Q: What does r²SCAN give for CsAgSiC (Ama2)?
A: The ⟨d<sub>NN</sub>⟩ for Si is 1.656 angstrom.

Q: What does r²SCAN give for InGa2BSb4 (R3m)?
A: The ΔH<sub>f</sub> is 0.07 eV/atom.

Task: estimate the evGW@r2SCAN result for layered lithium niobite (uniaxially strained by -1% along [11-20]).
Answer: calculated minimum direct band gap 2.673 eV

Q: What does PBEsol give for Mn<sub>5</sub>CoPt<sub>2</sub> (I4/mmm) (remark: doubtful)?
A: The mean atomic volume is 11.9 Å³/atom.

Task: estimate the r²SCAN result for HfMoGe (Pnma) (uniaxially strained by +1.5% along [010]).
Answer: a 6.933 angstrom, b-axis lattice constant 3.584 angstrom, c-axis lattice parameter 8.285 angstrom, theoretical density 11.20 g/cc, nearest-neighbor distance averaged over all atoms 2.632 angstrom and shortest Hf nearest-neighbour distance 2.758 angstrom

Task: estimate the PBEsol result for Na<sub>3</sub>HCl<sub>2</sub> (P-3m1).
Answer: electron effective mass m* 0.40 m₀

Q: What does HSE06+D3(BJ) give for Ti2ZrS4Se2 (P3m1) (-1% biaxial strain in the (0001) plane) (remark: doubtful)?
A: The calculated energy band gap is 0.33 eV.

Task: estimate the PBEsol result for NbCoSi (P-62m).
Answer: mean atomic volume 13.1 Å³/atom

Q: What does PBEsol give for Cd<sub>2</sub>Sn<sub>2</sub>P<sub>3</sub>Sb (C2) (+4.5% (010) biaxial strain, out-of-plane dimension fixed) (remark: without LO-TO splitting)?
A: The ω<sub>max</sub>(Γ) is 282 cm-1.

Q: What does r²SCAN give for SnGe2SiO8 (Immm)?
A: The lowest q = 0 optical phonon frequency ν<sub>opt</sub> (minus sign if imaginary) is 30.01 cm-1.

Task: estimate the r²SCAN result for 3C-silicon carbide ((111)-plane biaxial strain: +4.5%) (remark: without LO-TO splitting).
Answer: ω<sub>max</sub>(Γ) 782 cm-1
Experiment gives unstrained SiC (3C (zinc blende), F-43m) a highest zone-centre phonon of 797.5 cm⁻¹ (292 K, FTIR reflectance).

Task: estimate the LDA result for Sn<sub>2</sub>Bi<sub>2</sub>STe<sub>4</sub> (R3m).
Answer: mean atomic volume 30.9 Å³/atom

Q: What does PBEsol give for TiIrPtNi (Pmmm)?
A: The density of states within about 0.2 eV of the Fermi energy is 0.760 states/eV per atom, the average Fermi velocity is 2.887 10⁵ m/s, the modulus of rigidity (Hill average) is 138.6 GPa, the Young's modulus E in the Hill approximation is 354.7 GPa, the Poisson's ratio (Voigt–Reuss–Hill average) is 0.279 and the longitudinal wave velocity of the polycrystalline aggregate is 5.447 km s⁻¹.

Task: estimate the r2SCAN+SOC result for RuZn<sub>2</sub>Al<sub>6</sub> (P-62m).
Answer: ΔH<sub>f</sub> -0.20 eV/atom

Q: What does PBEsol give for MgV<sub>2</sub>O<sub>6</sub> (magnesium metavanadate) (C2/m) (uniaxially strained by -2.4% along [100]) (remark: doubtful: a label or description may not fit the structure that was computed)?
A: The lowest q = 0 optical phonon frequency ν<sub>opt</sub> (minus sign if imaginary) is 106.0 cm-1 and the mean clamped-ion dielectric constant is 4.182.

Task: estimate the PBEsol result for LaPt<sub>2</sub>AgSi<sub>2</sub> (P-3m1).
Answer: ΔH<sub>f</sub> -0.80 eV/atom

Q: What does SevenNet-0 (machine-learned potential) give for Pb<sub>2</sub>CdSnTe<sub>4</sub> (P2/m)?
A: The ΔH<sub>f</sub> is -0.38 eV/atom.

Q: What does r²SCAN give for Y<sub>3</sub>Ag<sub>2</sub>In (P4/mmm)?
A: The phonon-limited in-plane resistivity ρ<sub>ab</sub> at 300 K is 36.44 μΩ·cm, the phonon-limited resistivity along the c axis at 300 K is 45.21 μΩ·cm, the λ<sub>e</sub>-ph is 0.394 and the electronic mean free path at T = 300 K is 4.475 nm.

Task: estimate the PBEsol result for CuIn<sub>2</sub> (P4/nmm).
Answer: mean atomic volume 20.0 Å³/atom

Task: estimate the r2SCAN+rVV10 result for Ge3O4 (P21/c) (+1.5% uniaxial strain along [001], other dimensions held).
Answer: strain energy 1.739 meV/atom and uniaxial stress (+ tensile, − compressive) 2.885 GPa

Q: What does PBEsol give for Sr<sub>4</sub>Mg<sub>2</sub>Sb<sub>3</sub>As (Cm)?
A: The ΔH<sub>f</sub> is -0.97 eV/atom.

Task: estimate the r²SCAN result for Ca<sub>4</sub>Mg<sub>2</sub>Te<sub>5</sub>S (C2/m).
Answer: calculated energy band gap 2.18 eV

Q: What does OFR2 give for Hf2CrN3 (Immm) (-0.75% biaxial strain in the (001) plane)?
A: The density of states within about 0.2 eV of the Fermi energy is 0.267 states/eV per atom, the spin polarization around the Fermi energy is -21.35 % and the largest on-site spin moment is 2.631 μ_B.

Task: estimate the r2SCAN+SOC result for W<sub>5</sub>TaAl<sub>2</sub> (P-4m2).
Answer: mean atomic volume 15.7 Å³/atom